* Ti$_2$V$_2$C$_3$ (C2/c): r2SCAN meta-GGA V/N 11 Å³/atom
* BaGaGe (P6$_3$/mmc): r2SCAN meta-GGA formation energy per atom -0.7 eV/atom
* TiO(SO$_4$) (titanyl sulfate) (Pnma): r2SCAN meta-GGA theoretical energy band gap 2.6 eV
* Sc4SiTe3 (P63/mmc): r2SCAN+rVV10 magnetic moment 0.0 μB/atom
* ordered Mg$_{0.5}$Zn$_{0.5}$S (Pna2$_1$): HSEsol magnetic moment 0.0 μB/atom
* ZrMo$_7$ (Im-3m): r2SCAN meta-GGA mass per unit volume 9.77 g cm⁻³, energy relative to competing phases 52 meV atom⁻¹, cohesive energy E$_c$ 5.63 eV/atom, electronic density of states at the Fermi level N(E$_F$) 0.50 per eV per atom
* ordered Hg$_{0.2}$Cd$_{0.8}$Te (R3m): Boltzmann equation in r2SCAN+rVV10 Wigner coherence term as a fraction of the total lattice thermal conductivity at 300 K (r2SCAN, Boltzmann transport) 7.26 %, ratio of maximum to minimum directional lattice thermal conductivity at 300 K from the Boltzmann transport equation with the r2SCAN functional 1.51, lowest directional κ$_L$ at 300 K (r2SCAN, phonon BTE) 1.06 W/m·K, average relative linewidth ⟨Γ/ω⟩ at 300 K from the r2SCAN phonon Boltzmann equation 4.07 %, average lattice thermal conductivity at 300 K from the Boltzmann transport equation with r2SCAN 1.42 W/m·K
* Ag$_2$HgO$_2$ (P4$_3$2$_1$2): HSEsol V/N 16 Å³/atom [experiment: volume 16.05 Å³/atom (diffraction)]
* WSi (P4/nmm), (103) surface plane: r2SCAN meta-GGA surface energy γ 2.8 J m-2
* Hg$_2$ZnS$_3$ (Cmc2$_1$): r2SCAN+rVV10 theoretical direct gap E$_g$^dir 0.63 eV
* Cs$_2$NaInF$_6$ (Fm-3m): r2SCAN meta-GGA bulk modulus B 41 GPa
* BiAsTeSe$_2$ (R3m): optB88-vdW mass per unit volume 6.66 g cm⁻³, energy relative to competing phases 5 meV atom⁻¹
* La$_3$Cu$_3$Bi$_4$ (I-43d): r2SCAN meta-GGA magnetic moment 0.0 μB/atom
* Ba$_5$Ga$_6$O$_{14}$ (Cmc2$_1$): r2SCAN+rVV10 V/N 16 Å³/atom
* NdBiO2Br2 (P4mm): HSE06+D3 average isotopically pure lattice thermal conductivity at 300 K (BTE, HSE06) 3.54 W/m·K
* layered hexagonal MgMoN$_2$: r2SCAN+rVV10 V/N 10 Å³/atom [experiment: volume 9.68 Å³/atom (298 K, diffraction)]
* Cu$_8$Si (I4/mmm): r2SCAN meta-GGA ρ$_{ph}$(300 K) along the most conductive axis 4.20 μΩ·cm
* NaTaO3 (C2/m): r2SCAN+U mass per unit volume 6.03 g cm⁻³ [experiment: NaTaO3 (perovskite type, Pnma): density 7.119 g/cm³ (X-ray cell volume)]
* CuV$_5$O$_{12}$ (C2): Boltzmann equation in r2SCAN+U wave-like tunneling fraction of the lattice thermal conductivity at 300 K from the Boltzmann transport equation with r2SCAN+U 42.05 %, mean relative phonon linewidth at 300 K (BTE, r2SCAN+U) 5.90 %
* YGa$_2$ (P6/mmm), (11-22) surface plane: r2SCAN meta-GGA surface energy γ 1.2 J m-2
* Hf2InC MAX phase (P63/mmc): r2SCAN meta-GGA r2SCAN-calculated λ × mean-squared phonon energy 170 meV², r2SCAN logarithmically averaged phonon energy ħω_log 19.3 meV
* Ba$_2$H$_2$O (Ibam): HSEsol magnetic moment 0.0 μB/atom
* CaZrAs$_2$ (I4$_1$/amd): r2SCAN meta-GGA bulk modulus B 79 GPa
* Cd$_2$Sn$_2$AsP$_3$ (C2), temperature: 300, mass of: As, mass: 31.0: Boltzmann equation in the hybrid HSE06, with As's mass set to 31 coherence fraction κ$_C$/κ$_L$ at 300 K (HSE06 phonon BTE, one element's mass changed) 0.33 %, HSE06-BTE ratio of four-phonon to total scattering for heat-conducting modes at T = 300 K, with the mass of one atomic species altered 16.3 %, κ$_L$-weighted median phonon MFP at 300 K (HSE06 BTE, one element's atomic mass modified) 328.4 nm, κ$_L$ along a at 300 K (HSE06 BTE, one element's mass changed) 17.88 W/m·K, BTE-calculated LTC along the b axis at 300 K using the HSE06 hybrid functional with one element assigned a different mass 15.65 W/m·K, lattice thermal conductivity along the c axis at 300 K (BTE, HSE06) with the atomic mass of one element altered 17.08 W/m·K
* Y3Bi2Se (P-3m1): r2SCAN+rVV10 V/N 29 Å³/atom
* Y2O2(O2) (C2/m): r2SCANh (remark: without LO-TO splitting) highest optical phonon frequency at Γ 946 cm^-1
* Bi$_2$Te$_3$ (bismuth telluride) (R-3m), temperature: 300: Boltzmann equation in PET-MAD, on a structure that the potential relaxed and DFT didn't relative weight of the four-phonon channel in the scattering of phonons that carry heat, from MLIP-based Boltzmann transport at 300 K 9.4 %, Λ$_{50}$ at 300 K (phonon BTE, MLIP) 27.4 nm, lattice thermal conductivity along the a axis at 300 K from the Boltzmann transport equation with a machine learning interatomic potential 2.00 W/m·K, MLIP-based phonon thermal conductivity in the b direction at 300 K from Boltzmann transport theory 2.00 W/m·K, lattice thermal conductivity along the c axis at 300 K (BTE, MLIP) 0.51 W/m·K [experiment: Bi2Te3 (rhombohedral, R-3m): thermal conductivity 1.5 W/(m K) (in the basal plane, approximate value), thermal conductivity 0.7 W/(m K) (along c, approximate value)]
* HfTi$_2$O (Cmmm): r2SCAN meta-GGA formation energy per atom -1.6 eV/atom
* Li$_5$ReN$_4$ (Pmmn): MPB, on r2SCAN+rVV10 with the gap of HSE06 min. wavelength for anomalous dispersion (negative β$_2$) in a waveguide 704 nm
* Na2ZnIn3 (R-3m): r2SCAN meta-GGA bulk modulus B 35 GPa
* Ti$_2$Re (P-3m1), (21-30) surface plane: r2SCAN meta-GGA electron work function 4.0 eV
* ordered In$_{0.5}$Ga$_{0.5}$N (I-42d), (110) surface plane: r2SCAN meta-GGA surface energy γ 1.7 J m-2